Simulation summary

* TiAg in Pmma: DFT (LDA) DOS within ~0.2 eV of EF 1.449 states/eV per atom, average band velocity magnitude at EF 2.403 10⁵ m/s, spin polarisation in the vicinity of the Fermi level -8.87 %, largest on-site spin moment 0.344 μB
* Ba2LaTaO6 in R-3: vdW-DF2 lowest optical phonon frequency at Γ (imaginary shown as negative) 35.04 cm-1
* CoNi5 in Cmmm: PET-OMat-S (machine-learned potential) G_VRH 97.12 GPa, Young's modulus E in the Hill approximation 250.2 GPa, Voigt-Reuss-Hill Poisson ratio ν_VRH 0.288, longitudinal wave velocity of the polycrystalline aggregate 6.004 km s⁻¹, vt (polycrystal) 3.276 km s⁻¹, θD from the mean sound velocity 492.5 K
* orthorhombic Ga₄AlAs₅ in Imm2: r²SCAN0 theoretical band-gap energy 2.47 eV; vs experimental value: Al0.2Ga0.8As (alloy, F-43m): band gap 1.76 eV (film, low temperature, -400 mV bias, photocurrent onset)
* monoclinic ZnSnAsSb in Cc: PET-MAD-S 1.6 (machine-learned potential) mean atomic volume 28.2 Å³/atom
* MnP-type WP: DFT (r2SCAN) electrical resistivity at 300 K 38.9 μΩ-cm; vs experimental value: resistivity 40 μΩ cm (orthorhombic MnP-type (B31), single crystal, 295 K, four-probe resistivity)
* tetragonal BaCa₂Y in P4/mmm: MACE-MPA-0 (machine-learned potential) (remark: doubtful: it relaxed to a cell whose proportions differ from the given one's by over 8%) mean atomic volume 43.2 Å³/atom
* tetragonal Fr₂NaScBr₂Cl₄ in I4/mmm: DFT (r2SCAN) directionally averaged hole effective mass (harmonic mean) 1.528 m_0
* Al5As3Se3 in Pmm2: DFT-PBEsol (remark: doubtful) εs 10.3
* L12 NbRh₃, -2% biaxial strain in the (111) plane: DFT (r2SCAN) (remark: without LO-TO splitting) highest Γ-point phonon frequency 254 cm-1
* tetragonal YOsGe₃ in I4mm: PET-MAD-S 1.6 (machine-learned potential) lowest optical phonon frequency at Γ (imaginary shown as negative) 81.61 cm-1
* orthorhombic K₂MgBrClI₂ in Immm: PET-MAD-S 1.6+D3(BJ) (machine-learned potential) ΔHf -1.98 eV per atom
* monoclinic ZnGePAs in Cc: DFT (LDA) ΔHf -0.17 eV per atom
* Ta3Te4 in P63/m: hybrid DFT (HSE06) ΔHf -0.43 eV per atom
* trigonal RbLaPbF₆ in P3: SevenNet-0 (machine-learned potential) lowest optical phonon frequency at Γ (imaginary shown as negative) 35.13 cm-1
* PtRhCu2 in Fm-3m: PBEsol+SOC magnetic moment 0.11 μB/atom